Computed values

Q: What does optB88-vdW give for SnGeSi2O8 (space group P3)?
A: The calculated smallest direct gap is 3.688 eV.

In experiments on MgZn2O3 (alloy, P63mc), the band gap is 3.99 eV (film, optical transmission).
Q: What does hybrid DFT (HSE06) give for trigonal MgZn2O3 (magnesium zinc oxide) (space group P3m1) (+1.2% [11-20] uniaxial strain)?
A: The calculated smallest direct gap is 2.782 eV.

Task: estimate the HSE06+D3(BJ) result for triclinic C18H12F4 (space group P-1).
Answer: calculated smallest direct gap 2.315 eV

Task: estimate the GW (G0W0@PBE) result for monoclinic ScGa2AlN4 (scandium gallium aluminum nitride) (space group Pm).
Answer: calculated smallest direct gap 3.916 eV

Task: estimate the B3LYP result for hexagonal KSrSiO3F (space group P-6m2) (at the lattice parameters of KSrCO3F).
Answer: calculated smallest direct gap 4.813 eV

Q: What does DFT (PBEsol) give for Li4Ba2SrCaP4 (space group C2/m) (+1.5% uniaxial strain along [100])?
A: The calculated smallest direct gap is 0.872 eV.

Q: What does hybrid DFT (HSE06) give for a nanosheet of ordered HfS1.5Se0.5?
A: The calculated smallest direct gap is 1.794 eV and the hole effective mass mh* harmonically averaged over directions is 0.234 mₑ.

Task: estimate the HSE06+D3 result for monoclinic S (space group C2/c) (at a pressure of 4 GPa).
Answer: calculated smallest direct gap 3.119 eV and hole effective mass mh* harmonically averaged over directions 1.363 mₑ

Q: What does BEEF-vdW give for Hf3Ti2S5Se5 (space group Cm) (-2% biaxial strain in the (010) plane) (remark: doubtful: the gap is so narrow that the bands may be crossed or inverted)?
A: The calculated smallest direct gap is 0.138 eV.

Task: estimate the DFT (PBEsol) result for triclinic SrCaMg4Al4N8 (space group P1).
Answer: calculated smallest direct gap 2.419 eV

Task: estimate the GLLB-SC result for PbBeZnSe3 (space group P3m1).
Answer: calculated smallest direct gap 1.813 eV

In the lab, unstrained SnSe (orthorhombic layered, Pnma) shows a smallest direct gap of 1.06 eV (single crystal, 300 K, spectroscopic ellipsometry).
Task: estimate the DFT (LDA) result for tetragonal SnSe (tin selenide) (space group I4/mmm) (at the lattice parameters of PbSe).
Answer: calculated smallest direct gap 0.783 eV

Q: What does DFT (LDA) give for triclinic C3Te8 (space group P-1)?
A: The calculated smallest direct gap is 0.514 eV.

Q: What does hybrid DFT (HSE06) give for tetragonal TiGeO4 (space group I4_1/amd)?
A: The calculated smallest direct gap is 4.503 eV and the hole effective mass mh* harmonically averaged over directions is 1.327 mₑ.

Q: What does DFT (PBEsol) give for LiFeS2 (space group I-42d)?
A: The calculated smallest direct gap is 0.631 eV.

Q: What does r2SCAN+rVV10 give for orthorhombic ordered AlP0.5Sb0.5 (space group Pmc2_1)?
A: The calculated smallest direct gap is 1.142 eV.

Task: estimate the GLLB-SC result for monoclinic SbSe2 (space group C2/m) (biaxial ε∥ = +1%, (001) plane).
Answer: calculated smallest direct gap 1.659 eV

Q: What does GLLB-SC give for Na2Ga2SeTe3 (space group Fmm2) (+2.4% biaxial strain in the (010) plane)?
A: The calculated smallest direct gap is 1.308 eV.

Task: estimate the rev-vdW-DF2 result for rhombohedral ordered GaTe0.5S0.5 (space group R3m).
Answer: calculated smallest direct gap 0.592 eV

Experimentally, Al0.6Ga0.4N (alloy, wurtzite, P63mc) has a band gap of 4.72 eV (film, 295 K, optical transmission).
Task: estimate the optPBE-vdW result for tetragonal ordered Al0.6Ga0.4N (space group I-4m2).
Answer: calculated smallest direct gap 2.789 eV

Q: What does ωB97X give for ScB3N4 (space group Cm)?
A: The calculated smallest direct gap is 6.392 eV.

Task: estimate the PBE0 result for monoclinic CaAu2GeS2Se2 (space group C2) (+2.4% (100) biaxial strain, out-of-plane dimension fixed).
Answer: calculated smallest direct gap 2.881 eV

Q: What does evGW0@r2SCAN give for orthorhombic F (space group Cmce)?
A: The calculated smallest direct gap is 10.76 eV.

Q: What does DD-PBE0 give for rhombohedral Na2SrBe2F8 (sodium strontium beryllium fluoride) (space group R-3m)?
A: The calculated smallest direct gap is 13.01 eV.